Simulation summary

With revTPSS, we obtain for HfTaMoC3 [P-3m1] a D(E) averaged from about 0.4 eV below to about 0.4 eV above EF of 0.350 states/eV per atom.
Calculations on ordered Mg0.25Zn0.75O [Amm2] (uniaxially strained by +0.75% along [001]) with DFT-LDA yield a calculated bandgap of 1.2 eV. In experiments on Mg0.25Zn0.75O (alloy, wurtzite, P63mc), the band gap is 3.8 eV (film, 300 K, optical absorption).
Calculations on a sheet of TaSnS4 (+2.4% biaxial strain in its plane) with DFT (PBE) yield an average distance from each atom to its closest neighbor of 2.510 angstrom, a thickness between the outermost atoms of 2.801 angstrom, a minimum first-shell distance around Sn of 2.648 angstrom and a d_max from Sn to its first coordination shell of 2.704 angstrom.
Calculations on Mg5Co9P7 [P-6] (+2% axial strain along [0001] at fixed cross-section) with SCAN yield a D(E) averaged from about 0.4 eV below to about 0.4 eV above EF of 0.621 states/eV per atom.
With PET-OMat-S (machine-learned potential), we obtain for Y2Sc3N5 [R-3m] a C44 of 130.6 GPa, a Hill-averaged Poisson ratio of 0.199, a vL (polycrystal) of 8.391 km s⁻¹, a transverse wave speed cT in a polycrystalline solid of 5.146 km s⁻¹ and a Debye temperature from elastic constants of 723.2 K.
With DFT (PBEsol), we obtain for eta-diiron carbide ((100) plane strained biaxially by -1.5%) a unit-cell parameter a of 4.324 angstrom, a unit cell dimension b of 4.572 angstrom, a c of 2.761 angstrom, a calculated density of 7.524 g/cm3, an average distance from each atom to its closest neighbor of 1.895 angstrom and a minimum first-shell distance around C of 1.895 angstrom. When Fe2C (Pnnm) is measured, a = 4.318 Å (nanostructure, quoted experiment, on the paper's own axes). When unstrained Fe2C (phase not stated) is measured, the density is 7.16 g/cm³ (X-ray density).
With r2SCAN meta-GGA, we obtain for KAsGeO [R3m] an E_f of -0.5 eV atom⁻¹.
Calculations on wurtzite indium mononitride [P63mc] ((10-10) plane strained biaxially by +1.5%) with GFN1-xTB (tight binding) yield an atomic volume of 18 Å^3/atom. Experimentally, unstrained InN (P63mc) has a volume of 15.39 Å³/atom (diffraction).
Calculations on gamma-magnesium orthogermanate ((110)-plane biaxial strain: +2%, cell clamped out of plane) with DFT-LDA (remark: doubtful) yield a direction-averaged hole mass mh (harmonic mean) of 0.933 mₑ.
Calculations on ordered Hf0.75Zr0.25O2 [I-42m] with mBJ (remark: doubtful) yield a conduction-band effective mass of 1.42 mₑ.
Calculations on ScGaAl2P4 [P4/mmm] ((001)-plane biaxial strain: +3%, cell clamped out of plane) with r2SCAN meta-GGA yield a D(E) averaged from about 0.2 eV below to about 0.2 eV above EF of 0.264 states/eV per atom and a ⟨σ∥⟩ (tension positive) of 6.165 GPa.
With DFT-LDA, we obtain for Bi2STe2 [R3m] a calculated Eg^dir of 0.393 eV. Experiment gives Bi2STe2 (R-3m) a band gap of 0.22 eV (polycrystal, from the Seebeck coefficient against temperature).
With PBE+D3(BJ), we obtain for argentic fluoride [P42/mnm] an atomic volume of 15 Å^3/atom. Experiment gives AgF2 (Pbca) a volume of 13.80 Å³/atom (diffraction).
Calculations on anti-bixbyite triberyllium diphosphide with r2SCAN meta-GGA yield an atomic volume of 13 Å^3/atom.
Calculations on Sn2Al [I4/mmm] with DFT (PBE) yield a D(E) averaged from about 0.2 eV below to about 0.2 eV above EF of 0.573 states/eV per atom.
With DFT (PBE), we obtain for GaAlAs2 [P3m1] (at 1.5 GPa) a unit-cell parameter a of 4.019 angstrom, a c of 13.22 angstrom, a calculated density of 4.428 g/cm3, an average distance from each atom to its closest neighbor of 2.464 angstrom, a minimum first-shell distance around Al of 2.461 angstrom and a d_max from Al to its first coordination shell of 2.473 angstrom.
Calculations on HfTiN [Cmmm] (-1.5% biaxial strain in the (001) plane) with DFT (PBEsol) yield a d_max from Hf to its first coordination shell of 2.200 angstrom and a strain component in the direction normal to (001) of 0.808 %.
Calculations on YGe2TaO6 [Fm-3m] with PBE0@PBE yield a calculated Eg^dir of 3.440 eV.
With DFT-LDA, we obtain for TiSSe [P3m1] a D(E) averaged from about 0.2 eV below to about 0.2 eV above EF of 0.269 states/eV per atom.
Calculations on a free-standing 2D crystal of ordered PbS0.5Se0.5 (+1.5% in-plane biaxial strain) with PBE0@PBE yield a calculated Eg^dir of 2.419 eV.
With PBE+D3(BJ), we obtain for In5AlP3As3 [P3m1] (sheared by +1.8% between the [11-20] and [1-100] axes) a calculated bandgap of 0.3 eV.
Calculations on PdNi [P-6m2] ((10-10)-plane biaxial strain: +1.5%, cell clamped out of plane) with DFT (PBE) yield a magnetic moment per atom of 0.6 μ_B/atom.
Calculations on B2 HfCo [Pm-3m] with PET-OMat-S (machine-learned potential) yield a Hill shear modulus of 61.20 GPa, a modulus of elasticity (Hill average) of 160.7 GPa, a C11 of 232.7 GPa, a C12 of 98.16 GPa, a C44 of 57.47 GPa and a Hill-averaged Poisson ratio of 0.313.
With DFT (PBEsol), we obtain for ordered Ga0.5Al0.5N [P3m1] (uniaxially strained by +2% along [11-20]) a mean strain normal to the load axis of -0.504 %.